{"formula": "PbGe", "sg": "F-43m", "case": "neutral missing Pb atom (VPb), simulation box of 32 atoms", "xc": "PBE", "remark": "doubtful", "electronic density of states near the Fermi level (within about 0.4 eV) [states/eV per atom]": 0.423}
{"formula": "SrCaBrCl3", "sg": "R3m", "xc": "rev-vdW-DF2", "formation energy [eV/atom]": -2.57}
{"formula": "Ge", "sg": "P-3m1", "case": "neutral H interstitial, 36-atom cell", "xc": "mBJ", "calculated width of the largest electronic gap close to EF [eV]": 0.290, "calculated energy separation between the highest filled and lowest empty states [eV]": 0.000}
{"formula": "SnSSe", "sg": "Cm", "case": "Te at the Se position (TeSe) (site 1 of 3), 1 of 9 replaced", "xc": "LDA", "calculated width of the largest electronic gap close to EF [eV]": 0.531, "calculated energy separation between the highest filled and lowest empty states [eV]": 0.531, "lab value": "SnSSe (alloy, P-3m1): band gap 1.59 eV (nanostructure, diffuse reflectance)"}
{"formula": "WMoS4", "sg": "Pmmn", "xc": "PBE", "hole effective mass mh* harmonically averaged over directions [m0]": 0.672}
{"formula": "LaTe", "sg": "I4/mmm", "xc": "r2SCAN", "calculated bandgap energy [eV]": 0.00, "lab value": "LaTe (NaCl type, Fm-3m): band gap 0 eV (a metal, no gap)"}
{"formula": "Ta3Ga2", "case": "(100)-cut slab, ≈10 Å thick, Ga → Cd substitution at the outermost Ga sites", "xc": "PBE", "electronic density of states near the Fermi level (within about 0.2 eV) [states/eV per atom]": 0.785}
{"formula": "CdZnTe2", "sg": "P3m1", "case": "Tl at the Cd position (TlCd), 1 of 9 replaced", "xc": "LDA", "remark": "doubtful", "M_tot per cell [μB]": 0.385, "maximum atom-resolved spin moment [μB]": 0.064}
{"formula": "Sn2GeSi", "sg": "P-4m2", "case": "neutral Si-on-Ge antisite defect (SiGe), 32-atom supercell, referenced to the pure elements", "xc": "PBE", "remark": "doubtful: it includes the strain energy of another functional's geometry", "defect formation energy [eV]": 0.20}
{"formula": "ScCu2InO4", "sg": "P-3m1", "xc": "WC", "remark": "doubtful", "hole effective mass mh* harmonically averaged over directions [m0]": 1.096}
{"formula": "wurtzite BN", "case": "C at the N position (CN), 4.17% C-doped", "xc": "WC", "remark": "doubtful", "M_tot per cell [μB]": 0.325, "maximum atom-resolved spin moment [μB]": 0.042}
{"formula": "WCo", "sg": "P-6m2", "case": "(11-20) face, 6.7 Å thick", "xc": "RPBE", "magnetization M [Bohr magnetons per atom]": 0.34}
{"formula": "tohdite (HAl5O8)", "case": "neutral missing O atom (VO) (site 3 of 4), 28-atom supercell, referenced to the pure elements", "xc": "r2SCAN", "defect formation energy [eV]": 7.41}
{"formula": "PbSi5Ge4C2", "sg": "Cm", "xc": "PET-MAD-S 1.6 (machine-learned potential)", "Voigt–Reuss–Hill shear modulus [GPa]": 55.13, "polycrystalline Young's modulus (Hill) [GPa]": 137.8, "largest normal-mode wavenumber at the simulation cell's Brillouin-zone center [cm-1]": 728.5, "E_mix (ref. PbSi5Ge6 and PbSi5C6, both Cm) [meV atom⁻¹]": 237.7, "Poisson's ratio from the Hill-averaged bulk and shear moduli": 0.250, "polycrystalline longitudinal sound velocity [km/s]": 5.803}
{"formula": "RuRh2CoAl4", "sg": "P4mm", "case": "(110) face, 4.2 Å thick", "xc": "PBEsol", "workfunction [eV]": 4.84}
{"formula": "Ge2SnSiO8", "sg": "P1", "xc": "PBEsol", "V/N [Å3/atom]": 17.2}